First-principles data

Crystal	Space group	Method	Atomic volume [Å^3/atom]	measured
monoclinic Bi2Sb4Se6Te3	C2/m, #12	DFT (LDA)	28	-
monoclinic CoNi2Sn2S2	C2/m, #12	SevenNet-l3i5 (machine-learned potential)	16	-
trigonal MnFeCo	P3m1, #156	SevenNet-0 (machine-learned potential)	11	-
orthorhombic TaMo	Cmmm, #65	DFT-PBEsol	16	-
orthorhombic PdNiGaAs	Pmn21, #31	DFT-r2SCAN	15	-
cubic NaBi3	Pm-3m, #221	WC	30	-
monoclinic HfTa2Mo2WC6	Pm, #6	DFT-PBE	11	-
monoclinic Ga4TeSe3	Cm, #8	PBE+D3(BJ)	26	-
tetragonal Si2GeC	P-4m2, #115	DFT-r2SCAN	15	-
antifluorite Li2Se	Fm-3m	DFT-PBE	18	volume = 18.05 Å³/atom (diffraction)
CsGeBr2Cl	Cm	DFT-r2SCAN	35	-
orthorhombic LiNb2O5	Pmmn, #59	DFT-r2SCAN	12	-
orthorhombic Ga2AlInAs3Sb	Pmm2, #25	GFN1-xTB (tight binding)	25	-
monoclinic Mo6C5	C2/m, #12	MACE-MPA-0 (machine-learned potential)	11	-
orthorhombic MgZnO2	Pmc21, #26	SevenNet-l3i5 (machine-learned potential)	12	-
rock-salt PbTe	Fm-3m, #225	DFT-PBEsol	33	volume = 29.18 Å³/atom (diffraction)
orthorhombic CaSrZr2O6	Amm2, #38	DFT-PBEsol	14	-
AgAu	P63/mmc	DFT (LDA)	16	-
orthorhombic SiGe2	C2221, #20	MACE-MPA-0 (machine-learned potential)	20	-
rhombohedral InAlAsSb	R3m, #160	DFT-PBEsol	23	-
tetragonal Zn3BN3	P4/mmm, #123	MACE-MPA-0 (machine-learned potential)	11	-
zinc-blende GaP	F-43m, #216	DFT-PBEsol	20	volume = 20.24 Å³/atom (diffraction)
LaNiBN	P4/nmm	PET-OMat-S (machine-learned potential)	13	volume = 13.29 Å³/atom (diffraction)
Nb2CN	P3m1	DFT-PBEsol	13	-
monoclinic GaAl3B2N6	Cm, #8	DFT-PBE	9	-
TeSe	C2	PBE+D3	30	-
orthorhombic Ba2Si3Ge	Imm2, #44	PET-MAD-S 1.6 (machine-learned potential)	26	-
InGaAl2P4	P3m1	SevenNet-0 (machine-learned potential)	22	-
orthorhombic Pd2Pt4Ge3	Amm2, #38	SevenNet-l3i5 (machine-learned potential)	16	-
Zn2TeS	P-4m2	PET-MAD-S 1.6+D3(BJ) (machine-learned potential)	23	-
trigonal MgZn5O6	P31m, #157	optB88-vdW	12	-
trigonal Sc9B3InSn2	P-3m1, #164	SevenNet-0 (machine-learned potential)	20	-